Simulation summary

According to r²SCAN+rVV10, the CrB-type ZrAl(001) surface in Cmcm has a surface formation energy of 2.0 J/m2. At the r²SCAN+rVV10 level, orthorhombic ordered CdSe0.2S0.8 in Cmc21 shows a magnetization M of 0.0 μB per atom. According to r²SCAN, cubic perovskite BaVO3 has a B0 of 187 GPa. At the derived from AMSET without the carriers' screening of phonons (r²SCAN's bands fitted to HSE06's, with spin-orbit coupling), and from the phonons' Boltzmann equation (r²SCAN+rVV10) level, Cd4TeSe3 in I-42m (temperature: 300) shows a peak n-type ZT at 300 K with the calculated lattice thermal conductivity of 0.0212. According to r²SCAN, tetragonal Si3C in P-4m2 has an absolute ratio of negative- to positive-Grüneisen mode contributions to thermal expansion at 300 K, calculated with r²SCAN of 16 %, a mean linear thermal expansion coefficient at 300 K within the full quasi-harmonic approximation (r2SCAN) of 3.0 ppm/°C and a r2SCAN mismatch in average coefficient of linear thermal expansion at 300 K against a target of 21 × 10⁻⁶/K of 18.0 ppm/°C. According to Boltzmann equation in r²SCAN, trigonal GaGeO3 in P-31m has a fractional contribution of intermode tunnelling to κph at T = 300 K from the phonon Boltzmann equation in r2SCAN of 1.00 %, a ratio of κL in the most conductive direction to that in the least conductive at 300 K (Boltzmann transport, r²SCAN) of 2.01, a lattice thermal conductivity along the least conductive direction at 300 K (BTE, r2SCAN) of 21.65 W/(m K), a mean fractional phonon linewidth ⟨Γ/ω⟩ at T = 300 K from r²SCAN of 0.9 % and an orientationally averaged κ_lat at 300 K from r2SCAN of 36.2 W/(m K). At the r²SCAN level, the (111) surface of Mn2AgZn9 in P4/mmm shows a surface formation energy of 1.2 J/m2. According to r²SCAN+rVV10, monoclinic GdS2 in P21/c has a maximum local magnetic moment of 6.97 μ_B, a net magnetization of 0.00 T and a min(E_non-FM) − EFM of -3 meV per magnetic atom. According to r²SCAN+U, cubic Cu6CrO8Cl in Fm-3m (remark: the magnetic order is undecided) has a maximum local magnetic moment of 2.10 μ_B, a net magnetization of 0.19 T, a magnitude of the spin polarization at the Fermi level of 50 % and a min(E_non-FM) − EFM of -8 meV per magnetic atom. At the r²SCAN level, the rhombohedral Zn3GaAlO6(11-26) surface in R3m shows a surface formation energy of 1.4 J/m2. According to r²SCAN, CaNi2Si in P63/mmc has an atomic volume of 17 Å³/atom. Experiment gives it a volume of 17.16 Å³/atom (diffraction). According to r²SCAN+rVV10, trigonal K2SnAs2S6 in P-3 has a theoretical density of 3.23 g cm⁻³, an energy above the convex hull of competing phases of -30 meV atom⁻¹ and a cohesion energy of 3.46 eV/atom. In the lab, K2SnAs2S6 (phase not stated) shows a density of 3.18 g/cm³ (calculated from X-ray cell).